Calculated properties

crystal & symmetry & system & experiment & functional & remark & computed band-gap energy [eV] \\
\hline
BaMg$_2$AgSi & Fmm2, #42 & - & - & HSE06 & - & 0.00 \\
Sr$_2$Ta$_2$O$_7$ (110) & C2/m, #12 & 5.6 Å film & bulk Sr2Ta2O7 (Cmcm): band gap 4.55 eV (powder) & HSE12s+SOC & - & 5.48 \\
CoNi$_2$Si$_6$ (100) & C2/m, #12 & 7.6 Å film & - & r2SCAN+rVV10 & - & 0.00 \\
VOCl & Pmmn & - & optical gap 2.1 eV (roughly, at an unstated temperature, by optical absorption, on thin flakes) & HSE06 & - & 2.41 \\
avogadrite (KBF4) & Pnma & (100) surface, 8.6 Å film & - & HISS & - & 10.43 \\
MoReS$_3$Te & Pmn2$_1$, #31 & freestanding sheet, 4 layers & - & rVV10 & - & 0.00 \\
wurtzite-stannite Ag2ZnGeS4(1 1 0) surface & - & 10.2 Å film & bulk Ag2ZnGeS4 (tetragonal, I-42m): band gap 2.5 eV & HSE03 & - & 2.36 \\
Sc$_2$AsSe (11$\bar{2}$0) & R$\bar{3}$m, #166 & 5.7 Å film & - & HISS & - & 0.00 \\
In6HgTe4 & P-1 & (110) surface, 4.0 Å film & - & HSE06 & - & 0.89 \\
ordered K$_{0.5}$Rb$_{1.5}$GeI$_4$ & Amm2, #38 & - & - & evGW0@r2SCAN & - & 1.34 \\
LaCN2F & P21/m & - & - & HSE06 & - & 4.22 \\
MnFeAl2 & Fm-3m & (110) surface, 6.1 Å film & - & WC & - & 0.00 \\
alpha-PbO2-type MgF$_2$ (010) & - & 11.1 Å film & bulk MgF2 (P42/mnm): band gap 12.0 eV & TASK & doubtful: the result may have an error that comes from the set-up or the analysis & 9.04 \\
NiAg2Cu5 & Cm & - & - & r²SCAN & - & 0.00 \\
Pb$_2$Sn$_2$HgS$_5$ (010) & Cm, #8 & 8.3 Å film & - & LDA & - & 1.24 \\
La$_2$FeCoCGe$_2$ & Cm, #8 & - & - & HSE06 & - & 0.00 \\
BaPt$_2$Al$_2$ (101) & I4/mmm, #139 & 8.0 Å film & - & WC & - & 0.00 \\
UPTe (100) & I4/mmm, #139 & 4.0 Å film & - & HSE06 & - & 0.00 \\
Y$_2$ScZn (110) & P4mm, #99 & 4.8 Å film & - & HSE06 & - & 0.00 \\
IrRh2Al3 & P4/mmm & (101) surface, 11.3 Å film & - & HSE12 & - & 0.00 \\
BaSi$_2$ (010) & C2/m, #12 & 10.4 Å film & bulk BaSi2 (orthorhombic, BaSi2 type, Pnma): band gap 1.3 eV (300 K, indirect; one of two listed values) & MS1 & - & 0.00 \\
Ga5P3Sb2 & Imm2 & (100) surface, 8.1 Å film & - & HSE06 & - & 1.61 \\
LiFeSn$_2$O$_6$ & R3, #146 & - & - & HSE06 & - & 3.52 \\
Si$_6$Ge$_5$C & P31m, #157 & - & - & HSEsol & - & 0.66 \\